DFT results

GGA-PBE run on Ag₂LaLi [P4/mmm] finished: average DOS within approximately ±0.2 eV of the Fermi level = 0.689 states/eV per atom, Fermi-surface average of vF = 5.014 10⁵ m/s, shear modulus (VRH average) = 15.32 GPa, Young's modulus (Voigt–Reuss–Hill average) = 40.71 GPa, single-crystal elastic constant C11 = 71.40 GPa, single-crystal elastic constant C12 = 17.63 GPa
GGA-PBE run on PtPdSi2 [Pmc21], -1% biaxial strain in the (001) plane (remark: doubtful: the k-mesh, or the interpolation on it, may be too coarse) finished: average DOS within approximately ±0.2 eV of the Fermi level = 0.253 states/eV per atom
rev-vdW-DF2 run on InCuAg₂ [P3m1] finished: average DOS within approximately ±0.2 eV of the Fermi level = 0.294 states/eV per atom, Fermi-surface average of vF = 10.47 10⁵ m/s
SCAN run on Pb₃Ca [Pm-3m], on the lattice of LaPb3 (remark: doubtful) finished: average DOS within approximately ±0.2 eV of the Fermi level = 0.364 states/eV per atom, Fermi-surface average of vF = 5.478 10⁵ m/s
WC run on NbZrN₂ [Pmm2] finished: average DOS within approximately ±0.2 eV of the Fermi level = 0.523 states/eV per atom, Fermi-surface average of vF = 3.356 10⁵ m/s
MS2 run on MnTe [P6₃/mmc] (remark: not the ground state) finished: average DOS within approximately ±0.2 eV of the Fermi level = 0.542 states/eV per atom, near-EF spin polarization = -5.29 %, maximum spin magnetic moment on a single atom = 3.846 Bohr magnetons [experimental value: ordered moment = 4.62 μB (for Mn, at 2 K, by neutron diffraction, on a single crystal)]
GGA-PBE run on TaNbV3Mn [R3m], +1% biaxial strain in the (0001) plane finished: average DOS within approximately ±0.2 eV of the Fermi level = 0.513 states/eV per atom, energy relative to the unstrained structure = 2.390 meV per atom, avg. in-plane stress (+ = tension) = 2.756 GPa
GGA-PBE run on InGaNAs [R3m], +2.4% biaxial strain in the (0001) plane, other dimensions held finished: average DOS within approximately ±0.2 eV of the Fermi level = 0.276 states/eV per atom, energy relative to the unstrained structure = 8.514 meV per atom, avg. in-plane stress (+ = tension) = 2.808 GPa
r²SCAN run on Sn₇Ge [P-43m], -1.5% biaxial strain in the (110) plane finished: average DOS within approximately ±0.2 eV of the Fermi level = 0.054 states/eV per atom
GGA-PBEsol run on Pb3Si5 [Amm2], on the lattice of Sn3Si5 finished: average DOS within approximately ±0.2 eV of the Fermi level = 0.209 states/eV per atom
GGA-PBE run on body-centered tetragonal In finished: average DOS within approximately ±0.2 eV of the Fermi level = 0.470 states/eV per atom, Fermi-surface average of vF = 14.32 10⁵ m/s, direction-averaged Drude plasma frequency = 10.04 eV, basal-plane Drude plasma energy ħω_p = 10.13 eV, free-carrier plasma energy in the c direction = 9.857 eV, ρ0λ averaged over transport directions = 7.510 10⁻¹⁶ Ω m² [experimental value: plasma energy = 10.9 eV (unrestricted Drude plus two-Lorentz fit)]
vdW-DF-cx run on Si5C3Ge2 [Imm2], at 6 GPa finished: average DOS within approximately ±0.2 eV of the Fermi level = 0.180 states/eV per atom